Calculated properties

Q: What does HSE06 give for Cs2MgSnSe4 in I-42m, No. 121?
A: The E_form is -1.10 eV per atom.

Task: estimate the r2SCAN result for Ti2Sn in P63/mmc, No. 194 (shear strain of +3.6% between the [1-100] and [0001] directions).
Answer: theoretical band gap 0.00 eV

Q: What does r2SCAN+D3(BJ) give for CF3I in Cmce, No. 64 (at a pressure of 1.5 GPa)?
A: The theoretical direct gap Eg,dir is 3.712 eV.

Task: estimate the PBEsol result for MnRhPdGa in F-43m, No. 216.
Answer: electronic DOS in a window of about ±0.2 eV centered on the Fermi energy 0.566 states/eV per atom, average electron speed at the Fermi level 4.190 10⁵ m/s, DOS spin polarization near EF -28.44 % and largest on-site spin moment 3.677 Bohr magnetons

Task: estimate the PBEsol result for Sc3As2Se in P63/mmc, No. 194.
Answer: average volume per atom 20.0 A^3/atom

Q: What does PBEsol+D3(BJ) give for cubic Ag3PO4 (+2.25% (001) biaxial strain) (remark: doubtful: the gap is so narrow that the bands may be crossed or inverted)?
A: The theoretical band gap is 0.10 eV.

Q: What does PBEsol give for BaAu2Si in R3m, No. 160?
A: The electronic DOS in a window of about ±0.2 eV centered on the Fermi energy is 0.533 states/eV per atom and the average electron speed at the Fermi level is 5.181 10⁵ m/s.

Q: What does r2SCAN give for Mn2Fe5Pd in P4mm, No. 99?
A: The electronic DOS in a window of about ±0.2 eV centered on the Fermi energy is 0.691 states/eV per atom, the DOS spin polarization near EF is -51.57 % and the largest on-site spin moment is 3.561 Bohr magnetons.

Measurements on C13H16Ru (P-1) at ambient pressure find a volume of 8.54 Å³/atom (100 K, diffraction).
Q: What does rVV10 give for C13H16Ru in P-1, No. 2 (at a pressure of 2 GPa)?
A: The average volume per atom is 7.6 A^3/atom.

Task: estimate the r2SCAN result for MnPtTe in R3m, No. 160 (uniaxially strained by -1.5% along [1-100], zero transverse strain).
Answer: magnetic moment per atom 0.00 μB per atom

Task: estimate the PBEsol result for hcp Co in P63/mmc (-2.4% uniaxial strain along [1-100], other dimensions held) (remark: doubtful).
Answer: average electron speed at the Fermi level 3.469 10⁵ m/s

Task: estimate the PBEsol result for CsNa2As in R-3m.
Answer: energy relative to the Pmmn phase 28.91 meV atom⁻¹